Computed values

According to vdW-DF-cx, brucite Mg(OH)2 (P-3m1) has a lattice parameter a of 3.164 Å and a unit cell dimension c of 4.638 Å. When it is measured, a = 3.147, c = 4.769 Å (brucite).
According to DFT-r2SCAN, tetragonal uranium disilicide has a V/N of 18.5 Å³ per atom. When it is measured, the volume is 18.14 Å³/atom (diffraction).
According to GLLB-SC, Ga4SnSe7 (Pc) (on the r2SCAN+rVV10 structure) has a calculated band gap of 2.83 eV. Measurements on it find a band gap of 2.55 eV (monoclinic, single crystal).
According to G0W0@r2SCAN, CdCl2 (R-3m) (on the r2SCAN+rVV10 structure) has a calculated minimum vertical gap between the valence and conduction bands of 6.19 eV. In experiments on it, the band gap is 6.4 eV (single crystal, near-normal-incidence reflectance).